Calculated properties

Zn2SbBr in R-3m by DFT (r2SCAN) -> unit cell dimension a 4.066 Å, unit cell dimension c 19.80 Å, ρ 5.841 g/cm3, average nearest-neighbour interatomic distance 2.801 Å
alpha-LiAlO2 in R-3m, +2% (0001) biaxial strain, out-of-plane dimension fixed by SevenNet-0 (machine-learned potential) -> lowest optical phonon frequency at Γ (imaginary shown as negative) 201.1 cm^-1
Hg2AsI in P3m1 by PET-OMat-S (machine-learned potential) -> lowest optical phonon frequency at Γ (imaginary shown as negative) 27.69 cm^-1
ordered ScIn0.5Ga0.5O3 in P-3m1 by GW (G0W0@PBE) -> theoretical energy gap 3.46 eV
Ba2ZrTiO6 in P4mm, -1% biaxial strain in the (110) plane by DFT (PBEsol) -> V/N 13.5 Å^3/atom
γ-Mg2SiO4, ε_[110] = -1.6%, uniaxial by mBJ -> hole effective mass (harmonic mean over directions) 2.268 mₑ
bismuthinite (Bi2S3) by HSE06@PBE -> theoretical minimum direct band gap 1.838 eV [lab value: Bi2S3 (Pnma): smallest direct gap = 1.7 eV (electrodeposited film)]
InGa2As3 in C222_1 by DFT (PBEsol) -> formation enthalpy -0.26 eV/atom
layered LiCoO2 in R-3m by DFT (PBE) -> V/N 8.2 Å^3/atom [lab value: volume = 8.04 Å³/atom (298 K, diffraction)]
ordered Hf0.5Ti0.5Si2 in Amm2, ε_biax = +1.5% in the (001) plane by WC -> DOS within ~0.2 eV of E_F 0.262 states/eV per atom
ordered Sn0.25Si0.25Ge0.5 in P3m1 by MACE-MPA-0 (machine-learned potential) -> V/N 25.3 Å^3/atom
Ti4C3N in Pm-3m, +3% strain along [001], no Poisson relaxation by PET-MAD-S 1.6 (machine-learned potential) -> E_strain 13.29 meV atom⁻¹, σ_uniaxial (tensile > 0) 13.33 GPa
PbSiGe2 in P3m1 by PET-OMat-S (machine-learned potential) -> V/N 27.3 Å^3/atom
HfTiV2O8 in Cmm2 by DFT (PBE) -> DOS within ~0.4 eV of E_F 0.358 states/eV per atom, maximum local spin moment 1.195 μ_B
ordered Cs0.75Rb0.25Cl0.25I0.75 in R-3m, ε_biax = +1% in the (10-10) plane by HSE06@PBE -> theoretical minimum direct band gap 4.681 eV
C in Ia-3 by PBE+D3 -> energy relative to the R-3 phase -123.2 meV atom⁻¹